formula  symmetry  functional  remark  volume per atom [Å³/atom]  measured
ordered Cd0.25Zn0.75S  P3m1, trigonal  Stillinger-Weber (force field)  -  21  -
lanthanum yttrium oxide  P2/m, monoclinic  DFT-PBEsol  -  15  -
Sc2Pt3Si2  Pbam, orthorhombic  PET-MAD-S 1.6 (machine-learned potential)  -  16  volume = 15.87 Å³/atom (298 K, diffraction)
SnSi2Ge3  Cmc2_1, orthorhombic  PET-OMat-S (machine-learned potential)  -  24  -
Li4WO4  I4/m, tetragonal  DFT-PBE  -  10  -
FeB-type YNi  Pnma  DFT-PBEsol  -  19  volume = 20.34 Å³/atom (diffraction)
rock-salt lithium chloride  -  DFT-PBE  -  17  volume = 17.00 Å³/atom (diffraction)
InGa2As3  Cmc2_1, orthorhombic  DFT-r2SCAN  -  25  -
tetragonal sodium thiophosphate  -  DFT-PBE  -  22  volume = 21.44 Å³/atom (300 K, diffraction)
InAlN2  Pna21  PET-OMAD-S (machine-learned potential)  -  13  -
CaAgAs  P-62m, hexagonal  PET-OMat-S (machine-learned potential)  -  22  volume = 21.32 Å³/atom (diffraction)
Si3GeS4Se4  P1, triclinic  PET-OMAD-S+D3(BJ) (machine-learned potential)  -  22  -
ordered AlAs0.125P0.875  P3m1, trigonal  DFT-PBEsol  -  21  -
ScTlSe2  R-3m, rhombohedral  PET-MAD-S 1.6 (machine-learned potential)  -  26  -
MnBi2Te4  R-3m, rhombohedral  vdW-DF-cx  -  32  volume = 31.69 Å³/atom (diffraction)
Sn2Ge5Si  Pm  DFT-PBEsol  -  25  -
HfMoZrTi2N5  Cm  PET-OMAD-S (machine-learned potential)  -  10  -
TaVMoWO11  R3m, rhombohedral  PET-MAD-S 1.6+D3(BJ) (machine-learned potential)  -  15  -
In2GaAs3  Imm2  MACE-MPA-0 (machine-learned potential)  -  28  -
ordered Sb2S1.5Se1.5  Pmn2_1, orthorhombic  SevenNet-0+D3(BJ) (machine-learned potential)  -  25  -
VAg3  Pm-3m, cubic  DFT-PBE  -  18  -
LaScTa2O8  C222  AM05  -  15  -
Mg2HgZnO4  Amm2  r2SCAN+rVV10  -  14  -
α-lithium nitride  -  PET-MAD-S 1.6 (machine-learned potential)  -  11  volume = 11.36 Å³/atom (diffraction)
Z-phase NbCrN  -  CHGNet 0.3.0 (machine-learned potential)  -  11  volume = 11.36 Å³/atom (diffraction)
ordered W0.5Mo0.5Si2  C2/m, monoclinic  DFT-PBEsol  -  13  -
PbSiGe2  Cm, monoclinic  DFT-PBE  -  27  -
MgCdS2O8  Amm2, orthorhombic  DFT-r2SCAN  -  12  -
Sr2MnO4  I4/mmm  DFT-PBE  not the ground state  13  volume = 12.80 Å³/atom (diffraction)
YCo2Au2As2  Pm  DFT-PBEsol  -  16  -
Pb4TeS3  Pm-3m  DFT (LDA)  -  27  -
RuIr  P4/mmm  r2SCAN+rVV10  -  14  -